Q: What does DFT-PBEsol give for fergusonite YNbO4 (pressurized to 5 GPa)?
A: The volume per atom is 11.7 Å3/atom.
In experiments on YNbO4 (C2/c) at ambient pressure, the volume is 12.22 Å³/atom (diffraction).

Task: estimate the PET-OMat-S (machine-learned potential) result for CsNiCl3 in P63/mmc.
Answer: volume per atom 27.7 Å3/atom
Measurements on it find a volume of 25.93 Å³/atom (100 K, diffraction).

Q: What does DFT (LDA) give for Ga3PAs2 in I-4m2?
A: The volume per atom is 21.3 Å3/atom.

Q: What does DFT-PBEsol give for W2Mn3Si in P63/mmc (uniaxial strain ε = -1.2% along [0001])?
A: The volume per atom is 12.3 Å3/atom.

Task: estimate the Stillinger-Weber (force field) result for Zn5S2Te3 in R3m.
Answer: volume per atom 25.0 Å3/atom

Q: What does DFT-r2SCAN give for Ag3In4 in I4/mmm (uniaxial strain ε = -1.5% along [001])?
A: The volume per atom is 21.9 Å3/atom.

Task: estimate the PET-OMAD-S (machine-learned potential) result for TlSbPBr in R3m (under biaxial strain of +1.6% in the (0001) plane).
Answer: volume per atom 27.7 Å3/atom

Q: What does PET-OMAD-S (machine-learned potential) give for SnSi3Ge4 in Amm2 (under biaxial strain of -2% in the (010) plane)?
A: The volume per atom is 22.3 Å3/atom.

Q: What does MACE-MPA-0 (machine-learned potential) give for Sc2TiAlO6 in P4/mmm?
A: The volume per atom is 10.7 Å3/atom.

Task: estimate the DFT-r2SCAN result for Ge3STe2 in I4/mmm.
Answer: volume per atom 24.4 Å3/atom

Task: estimate the DFT-PBE result for SrAg4BaO4 in C2.
Answer: volume per atom 19.5 Å3/atom

Q: What does optB88-vdW give for CdI2-type HfSe2?
A: The volume per atom is 25.6 Å3/atom.